Simulation summary

MACE-MPA-0 (machine-learned potential) predicts that In₃P₂As (I4̄m2, no. 119) has a Voigt–Reuss–Hill shear modulus of 26.14 GPa, an aggregate Young's modulus Y (VRH) of 69.02 GPa, a C11 of 105.0 GPa, a C12 of 33.55 GPa, a C13 of 52.77 GPa and a C33 of 86.85 GPa.
PBEsol gives the (11-20) surface of InGaBP3 (P3m1) (7.5 Å film) a valence band maximum below the vacuum level of 5.14 eV.
PBE gives MgNi2O4 (I41/a) a cell parameter a of 5.919 Å and a unit-cell edge length c of 8.157 Å.
PBEsol gives a thin (001)-oriented layer of Fe₂MoB₄ (approx. thickness 12 Å, V instead of the outermost Fe) an average nearest-neighbor distance ⟨dNN⟩ of 1.941 Å, a thickness t measured between outermost atomic centres of 11.15 Å and a distance from a substituted site to the nearest host atom in the film of 2.147 Å.
r2SCAN gives a neutral C vacancy (site 2 of 4) in TaNb2C3 (P2/m) (24-atom cell, from the pure elements) an E_form of 0.43 eV.
PBEsol predicts that a neutral Ne interstitial in defect chalcopyrite HgIn2Te4 (I-4) (35-atom cell, from the pure elements) has an E_form of 0.97 eV.
r2SCAN+rVV10 gives PtMnSb (P4₂/mmc, no. 131) a mean density of states in a window of roughly ±0.4 eV centred on EF of 0.399 states/eV per atom, a spin polarisation in the vicinity of the Fermi level of -13.85 % and a largest atomic spin magnetic moment of 4.221 μB. Experiment gives PtMnSb (F-43m) an ordered moment of 4.02 μB (for Mn, XMCD sum rules).
MACE-MPA-0 (machine-learned potential) gives Cd₂Hg₂LuEu₃ (P4̄m2, no. 115) a mean atomic volume of 28.8 Å³/atom.
PBEsol gives a neutral indium interstitial (Inᵢ) in cubic InN (32-atom host supercell) a calculated largest eigenvalue gap in the neighborhood of the Fermi level of 0.228 eV and a calculated energy gap between occupied and unoccupied states of 0.000 eV. As measured, undoped InN (zincblende, F-43m) has a band gap of 0.61 eV (direct).
PBEsol gives a phosphorus atom occupying a sulfur lattice site (PS) (next to 2 Cd and 2 Hg) in HgCd₃S₂Se₂ (Pmm2, no. 25) (1-in-8 replacement) a calculated largest eigenvalue gap in the neighborhood of the Fermi level of 0.223 eV and a calculated energy gap between occupied and unoccupied states of 0.000 eV.
MACE-MPA-0 (machine-learned potential) predicts that PtCu (P4/mmm, no. 123) (remark: doubtful: the cell and its end members may not have kept one structure) has a ΔH_mix from the Fm3̄m end members Cu and Pt of -137.6 meV/atom.
PBE+D3(BJ) gives a two-dimensional crystal of rhombohedral Bi₂Se₃ (R3̄m, no. 166) (3 monolayers) a calculated band gap Eg of 0.40 eV. When Bi2Se3 (tetradymite-type layered, R-3m) is measured, the optical gap is 0.82 eV (few layers, film, 2 layers, optical absorption).
PBE0@PBE predicts that a (110)-oriented zinc-blende CdTe surface (F4̄3m, no. 216) (d_slab = 9.4 Å) has a calculated band gap Eg of 2.74 eV. In experiments on bulk CdTe (zinc blende, F-43m), the band gap is 1.5 eV.
PBE gives K3Na (Fm-3m) a mean atomic volume of 57.6 Å³/atom.
r2SCAN gives a (100)-oriented LiZr surface (P4/nmm, no. 129) (d_slab = 4.5 Å) a vacuum work function of 3.25 eV.
PBEsol gives the (010) surface of PdAuSn8 (C222) (17.4 Å film) a vacuum work function of 4.06 eV.
rigid-ion Morse (force field) predicts that a (001)-oriented rock-salt ZnO surface (d_slab = 6.5 Å) has a surface energy σ of 1.01 J m⁻².
PBEsol predicts that a sheet of In5GaTe4Se2 has a mixing energy relative to isostructural In₅GaSe₆ and In₅GaTe₆ sheets of 3.356 meV/atom.
vdW-DF2 predicts that a (112̄0)-oriented B₂NP surface (R3m, no. 160) (d_slab = 4.4 Å) has a calculated band gap Eg of 0.00 eV.
PET-OMat-S (machine-learned potential) predicts that a (110)-oriented CsCl-type TiCo surface (d_slab = 16.9 Å) has a surface energy σ of 1.71 J m⁻².
HSE06 gives an arsenic atom occupying a selenium lattice site (AsSe) (site 3 of 3) in W₂SSe₃ (P3m1, no. 156) (doped with 8.33% arsenic) a calculated largest eigenvalue gap in the neighborhood of the Fermi level of 1.005 eV and a calculated energy gap between occupied and unoccupied states of 0.000 eV.
PBEsol gives a two-dimensional crystal of ZrHfN₂Cl₂ (R3m, no. 160) (2 monolayers) a calculated lowest direct band-gap energy E_dir of 2.092 eV.
PBE gives a (100)-oriented TaSiAs surface (P4/nmm, no. 129) (d_slab = 5.2 Å) (remark: doubtful: it includes the strain energy of another functional's geometry) a surface energy σ of 2.05 J m⁻².
PBEsol predicts that LiAuTe₄ (P2/c, no. 13) has a mean atomic volume of 27.4 Å³/atom.
PBEsol predicts that a (110)-oriented L10 FeNi surface (P4/mmm, no. 123) (d_slab = 8.9 Å) has a calculated band gap Eg of 0.00 eV.
PBE predicts that a magnesium atom occupying a copper lattice site (MgCu) in InCu₂ScO₄ (P3̄m1, no. 164) (doped with 12.5% magnesium) (remark: doubtful) has a net μ_spin per cell of 0.125 μB and a largest atomic spin magnetic moment of 0.005 μB.
PW91 gives Cd₆TeSSe₄ (Cm, no. 8) (remark: doubtful: it includes the strain energy of another functional's geometry) a ΔE_mix vs. Cmc21 Cd₃SSe₂ and Cmc21 Cd₃TeSe₂ of 2.945 meV/atom.
r2SCAN gives a neutral hafnium interstitial (Hfᵢ) in HfTa₂ZrN₂ (P4mm, no. 99) (24 atoms per supercell, pure elements as reference) (remark: doubtful: it includes the strain energy of another functional's geometry) an E_form of 6.29 eV.
PBEsol predicts that P substituting for C (site 2 of 3) in HfTa2C3 (P-3m1) (5.56% P) has a cell parameter a of 3.197 Å, a unit-cell edge length c of 15.73 Å, an average bond length at the dopant site (6 nearest neighbors) of 2.444 Å and a change in cell volume per atom of 2.460 %.
PBEsol gives Bi₂Ag₂TeSCl₄ (Amm2, no. 38) a mean atomic volume of 25.5 Å³/atom.
r2SCAN gives ZrOTe (P2₁3, no. 198) a mean atomic volume of 18.7 Å³/atom.
LDA predicts that LaYO3 (P21/m) has a cell parameter a of 5.780 Å, a b of 3.737 Å, a unit-cell edge length c of 6.576 Å, a mass per unit volume of 6.449 g/cc, an average nearest-neighbor distance ⟨dNN⟩ of 2.259 Å and an interaxial angle β in the conventional cell of 90.56 deg.